DFT results

Task: estimate the HSE06 result for Ba3Cr2O8 (space group R-3m, no. 166) ((10-10) in-plane biaxial strain of +2.25%).
Answer: total magnetic moment per atom 0.15 μB/atom

Task: estimate the PBEsol result for ordered Mn3Si1.5Ge0.5 (space group R3m, no. 160).
Answer: total magnetic moment per atom 0.59 μB/atom

Q: What does r²SCAN give for FeNi5 (space group P-62m, no. 189)?
A: The total magnetic moment per atom is 1.05 μB/atom.

Task: estimate the HSE06 result for UNi4In (space group F-43m, no. 216).
Answer: total magnetic moment per atom 0.59 μB/atom

Q: What does optB88-vdW give for Na2NiS2 (space group Ibam) (remark: not the ground state)?
A: The total magnetic moment per atom is 0.24 μB/atom.

Q: What does HSE06 give for Ru2RhCo4Ni (space group P4/mmm, no. 123)?
A: The total magnetic moment per atom is 1.62 μB/atom.

Task: estimate the TPSS result for FeNiAs (space group P-62m) (remark: not the ground state).
Answer: total magnetic moment per atom 0.68 μB/atom

Task: estimate the r2SCAN+SOC result for Gd2B3C2 (space group Cmmm, no. 65) ([001] axis strained uniaxially by -0.75%).
Answer: total magnetic moment per atom 2.04 μB/atom

Task: estimate the HSE06 result for Cr2NiCu (space group P4/mmm, no. 123).
Answer: total magnetic moment per atom 0.00 μB/atom

Q: What does PBEsol give for IrCo5 (space group P-62m, no. 189) ([1-100]–[0001] shear strain: +2.4%)?
A: The total magnetic moment per atom is 1.32 μB/atom.

Task: estimate the LDA result for NbCo4Pt (space group F-43m, no. 216) ((001) in-plane biaxial strain of +3%).
Answer: total magnetic moment per atom 0.67 μB/atom

Q: What does r²SCAN give for a 2D sheet of NpI3?
A: The total magnetic moment per atom is 1.00 μB/atom.

Task: estimate the r2SCANh result for BaNiO2 (space group P3121, no. 152) (collinear up-up-down state).
Answer: total magnetic moment per atom 0.17 μB/atom

When Fe0.25Co0.25Ni0.25Pt0.25 (alloy, Fm-3m) is measured, the saturation moment per atom is 1.464 μB (magnetization isotherm at 50 K).
Q: What does MS2 give for FeCoPtNi (space group Pmmm, no. 47)?
A: The total magnetic moment per atom is 1.48 μB/atom.

Q: What does SOGGA give for MnNi2Al5 (space group I4/mmm)?
A: The total magnetic moment per atom is 0.29 μB/atom.

Q: What does r²SCAN give for CrMnCo4Al2 (space group R-3m)?
A: The total magnetic moment per atom is 0.88 μB/atom.

Q: What does PBEsol give for ScMnCl5 (space group C2/c, no. 15) (parallel spins)?
A: The total magnetic moment per atom is 0.71 μB/atom.

Task: estimate the mBEEF result for ErAgTe2 (space group P-421m) (at 1 GPa).
Answer: total magnetic moment per atom 0.74 μB/atom

Task: estimate the PBEsol result for VFeRhPt (space group Pmmm, no. 47) (remark: doubtful).
Answer: total magnetic moment per atom 0.42 μB/atom

Task: estimate the rVV10 result for VTe2 (space group P-3m1, no. 164).
Answer: total magnetic moment per atom 0.39 μB/atom

Task: estimate the PBEsol result for K2VCl3F (space group Immm, no. 71) (in the ferromagnetic phase).
Answer: total magnetic moment per atom 0.43 μB/atom

Task: estimate the r2SCANh result for Rb2PuO2Cl4 (space group C2/m, no. 12) ((001) in-plane biaxial strain of +2.4%).
Answer: total magnetic moment per atom 0.22 μB/atom

Q: What does PBEsol give for MnNi3Co2 (space group Amm2, no. 38)?
A: The total magnetic moment per atom is 1.16 μB/atom.

When unstrained Fe3Al (Fm-3m) is measured, the saturation moment per atom is 1.3 μB.
Q: What does WC give for Fe3Al (space group Fm-3m) (+2% biaxial strain in the (111) plane, other dimensions held)?
A: The total magnetic moment per atom is 1.54 μB/atom.

Q: What does PBEsol give for TaMnAu6 (space group C2/m, no. 12)?
A: The total magnetic moment per atom is 0.52 μB/atom.

Q: What does HISS give for MnSe (space group P63/mmc, no. 194) (parallel spins)?
A: The total magnetic moment per atom is 2.50 μB/atom.

Task: estimate the r²SCAN result for Ni7Mg (space group Fm-3m, no. 225) ((001) in-plane biaxial strain of +1%, no out-of-plane cell relaxation) (remark: doubtful).
Answer: total magnetic moment per atom 0.52 μB/atom

Task: estimate the LDA result for Ba3HfTiMnO9 (space group P3m1, no. 156).
Answer: total magnetic moment per atom 0.20 μB/atom

Q: What does HSE06 give for BeMnO2 (space group I-42d) (on the lattice of BeMgO2)?
A: The total magnetic moment per atom is 1.25 μB/atom.

Q: What does HISS give for MnAl (space group Pm-3m, no. 221) (up-up-down-down spin configuration)?
A: The total magnetic moment per atom is 0.00 μB/atom.

Q: What does PBEsol give for TbPt2Si2 (space group I4/mmm, no. 139)?
A: The total magnetic moment per atom is 1.18 μB/atom.

Q: What does LDA give for CaMn2Bi2 (space group P-3m1) (remark: not the ground state)?
A: The total magnetic moment per atom is 1.55 μB/atom.